DFT results

Task: estimate the HSE result for Sr2SeCl2 [P-3m1].
Answer: calculated least direct gap 4.61 eV

Q: What does HSE give for LiPbCl3 [Cmcm, No. 63]?
A: The calculated least direct gap is 4.92 eV and the calculated band gap with spin-orbit coupling is 4.15 eV.

Q: What does HSE give for Ag2CdSiTeS3 [Cm, No. 8]?
A: The calculated least direct gap is 1.74 eV, the density is 4.91 g/cm³ and the energy above competing phases is 72 meV/atom.

Task: estimate the HSE result for SrCuTeF [P4/nmm].
Answer: calculated least direct gap 2.54 eV and calculated band gap with spin-orbit coupling 2.33 eV

Task: estimate the HSE result for Na2Ca(SO4)2 [C2/c].
Answer: calculated least direct gap 7.75 eV

Q: What does HSE give for KUO3 [Pm-3m, No. 221]?
A: The calculated least direct gap is 3.77 eV.

Task: estimate the HSE result for tetrasulfur dinitride (S4N2) [P42nm, No. 102].
Answer: calculated least direct gap 2.43 eV

Task: estimate the HSE result for In2TeS4 [I4/m, No. 87].
Answer: calculated least direct gap 2.63 eV

Task: estimate the HSE result for chalcopyrite CuBSe2 [I-42d].
Answer: calculated least direct gap 2.39 eV

Task: estimate the HSE result for ordered Na0.8Li0.2F [Immm, No. 71].
Answer: calculated least direct gap 8.87 eV

Q: What does HSE give for BaSiTeO6 [P312, No. 149]?
A: The calculated least direct gap is 5.55 eV.

Q: What does HSE give for potassium tritelluride (K2Te3) [Pnma, No. 62]?
A: The calculated least direct gap is 1.52 eV.

Task: estimate the HSE result for double perovskite Sr2GdRuO6.
Answer: calculated least direct gap 2.51 eV

Q: What does HSE give for SrMg2H6 [P4/mmm, No. 123]?
A: The calculated least direct gap is 3.77 eV.

Q: What does HSE give for NaC2H3N4·2H2O [Pnma]?
A: The calculated least direct gap is 6.36 eV.

Q: What does r²SCAN give for ZnMoN2 [P63mc, No. 186]?
A: The calculated least direct gap is 1.51 eV and the calculated band gap with spin-orbit coupling is 0.24 eV.

Task: estimate the r2SCAN+U result for ferropseudobrookite (iron dititanate).
Answer: calculated least direct gap 1.50 eV

Task: estimate the HSE result for 2H-molybdenum ditelluride [P63/mmc, No. 194].
Answer: calculated least direct gap 1.41 eV and calculated band gap with spin-orbit coupling 1.14 eV
Measurements on MoTe2 (P63/mmc) find a smallest direct gap of 1.06 eV (roughly, as the A exciton's energy, at an unstated temperature, by spectroscopic ellipsometry, on exfoliated multilayer flakes) and a band gap of 0.88 eV (2H, 300 K, infrared measurement at ambient conditions).

Q: What does HSE give for Cr3SeI4Cl3 [P3m1, No. 156]?
A: The calculated least direct gap is 1.98 eV.

Task: estimate the HSE result for potassium magnesium hydride (KMgH3) [Pm-3m, No. 221].
Answer: calculated least direct gap 5.88 eV

Q: What does HSE give for La3AlO6 [Cmc21, No. 36]?
A: The calculated least direct gap is 5.85 eV.

Q: What does HSE give for Ga2SiTe [I-42d, No. 122]?
A: The calculated least direct gap is 1.55 eV.

Q: What does HSE give for Ag2SiS3 [P21/c, No. 14]?
A: The calculated least direct gap is 2.71 eV and the calculated band gap with spin-orbit coupling is 2.51 eV.

Task: estimate the HSE result for Na6Ca3U2O12 [C2, No. 5].
Answer: calculated least direct gap 3.79 eV